Computed values

formula, space group, system, experiment, theory, result
Co3PdSi4, R3, at 16 GPa, -, PBEsol, cell length a 6.192 Å; c lattice constant 7.722 Å; theoretical density 7.685 g/cc; average distance from each atom to its closest neighbor 2.292 Å; shortest Co–X distance (X in the first shell) 2.281 Å; longest center-to-vertex distance in the Co coordination polyhedron 2.736 Å
Mo₃ReS₆Se₂, Cm, -1.5% (100) biaxial strain, -, PBE+D3(BJ), cell length a 25.21 Å; b-axis lattice constant 3.112 Å; c lattice constant 5.428 Å; theoretical density 6.577 g/cc; average distance from each atom to its closest neighbor 2.407 Å; shortest Re–X distance (X in the first shell) 2.368 Å
ZrBeSi (zirconium beryllium silicide), P6₃/mmc, -3% (11-20) biaxial strain, "unstrained ZrBeSi (B8_2, P63/mmc): a = 3.722, c = 7.232 Å; unstrained ZrBeSi (filled NiAs type, P63/mmc): density = 4.95 g/cm³ (X-ray diffraction)", PBEsol, cell length a 3.642 Å; c lattice constant 6.938 Å; theoretical density 5.237 g/cc; average distance from each atom to its closest neighbor 2.299 Å; shortest Zr–X distance (X in the first shell) 2.686 Å; longest center-to-vertex distance in the Zr coordination polyhedron 2.772 Å
As₃In₃PTl, Amm2, -, -, PBE, cell length a 4.362 Å; b-axis lattice constant 8.728 Å; c lattice constant 12.35 Å; theoretical density 5.685 g/cc; average distance from each atom to its closest neighbor 2.652 Å
HfTaNbN₃ (hafnium tantalum niobium nitride), Imm2, uniaxial strain ε = +2.4% along [001], -, PBE, cell length a 3.102 Å; b-axis lattice constant 4.413 Å; c lattice constant 9.871 Å; theoretical density 12.15 g/cc; average distance from each atom to its closest neighbor 2.199 Å; shortest N–X distance (X in the first shell) 2.175 Å
AuCu3-type In₃Sc, -, -, a = 4.477 Å (Cu3Au type), PBE, cell length a 4.523 Å; theoretical density 6.990 g/cc; average distance from each atom to its closest neighbor 3.198 Å
ScAu2, I4/mmm, -, "a = 3.508, c = 8.725 Å (MoSi2 type)", PBEsol, cell length a 3.509 Å; c lattice constant 8.692 Å; theoretical density 13.62 g/cc; average distance from each atom to its closest neighbor 2.850 Å
AgBiO₂ (silver bismuth oxide), Pmc2₁, +2% (001) biaxial strain, -, PBE, cell length a 4.709 Å; b-axis lattice constant 6.084 Å; c lattice constant 4.709 Å; theoretical density 8.588 g/cc; average distance from each atom to its closest neighbor 2.264 Å; shortest Ag–X distance (X in the first shell) 2.368 Å
ordered CoGe₀.₅Si₀.₅, P2₁, -, -, PBE, cell length a 4.527 Å; b-axis lattice constant 4.529 Å; c lattice constant 4.543 Å; theoretical density 7.794 g/cc; average distance from each atom to its closest neighbor 2.339 Å; conventional unit cell angle β 90.62 deg
Ge₂N₄Si, Pm, -, -, PBEsol, cell length a 7.904 Å; b-axis lattice constant 3.023 Å; c lattice constant 7.910 Å; theoretical density 4.652 g/cc; average distance from each atom to its closest neighbor 1.785 Å; conventional unit cell angle β 120.0 deg
ordered Ge₀.₂₅Si₀.₇₅, R3m, +0.75% (0001) biaxial strain, -, PBEsol, cell length a 3.909 Å; c lattice constant 18.94 Å; theoretical density 3.119 g/cc; average distance from each atom to its closest neighbor 2.369 Å; shortest Si–X distance (X in the first shell) 2.351 Å; longest center-to-vertex distance in the Si coordination polyhedron 2.403 Å
hcp Os, -, +1.5% (0001) biaxial strain, "unstrained Os (hcp (A3), P63/mmc): a = 2.72, c = 4.314 Å; unstrained Os (hexagonal, P63/mmc): density = 22.57 g/cm³ (298 K)", PBEsol, cell length a 2.771 Å; c lattice constant 4.275 Å; theoretical density 22.23 g/cc; average distance from each atom to its closest neighbor 2.670 Å; shortest Os–X distance (X in the first shell) 2.670 Å; longest center-to-vertex distance in the Os coordination polyhedron 2.771 Å
mullite-type Al₄Bi₂O₉, -, -, "a = 7.725, b = 8.116, c = 5.698 Å (300 K, diffraction, on the paper's own axes), density = 6220 kg/m³", PBEsol, cell length a 7.693 Å; b-axis lattice constant 8.151 Å; c lattice constant 5.709 Å; theoretical density 6.215 g/cc; average distance from each atom to its closest neighbor 1.858 Å; shortest O–X distance (X in the first shell) 1.746 Å
Sr-Ga compound SrGa₂, P6/mmm, uniaxial strain ε = -3% along [1-100], "unstrained SrGa2 (P6/mmm): a = 4.348, c = 4.736 Å (Guinier powder XRD)", r2SCAN, cell length a 4.218 Å; c lattice constant 4.804 Å; theoretical density 5.003 g/cc; average distance from each atom to its closest neighbor 2.755 Å; shortest Ga–X distance (X in the first shell) 2.434 Å; longest center-to-vertex distance in the Ga coordination polyhedron 2.470 Å
β-MnO2, P42/mnm, -, "a = 4.39, c = 2.87 Å (pyrolusite (β, rutile type)), density = 5 g/cm³ (pyrolusite, specific gravity)", PBEsol, cell length a 4.376 Å; c lattice constant 2.832 Å; theoretical density 5.325 g/cc; average distance from each atom to its closest neighbor 1.867 Å
ordered Zr₀.₅Ti₀.₅Si, Pmc2₁, -, -, PBE, cell length a 3.728 Å; b-axis lattice constant 5.182 Å; c lattice constant 6.814 Å; theoretical density 4.926 g/cc; average distance from each atom to its closest neighbor 2.549 Å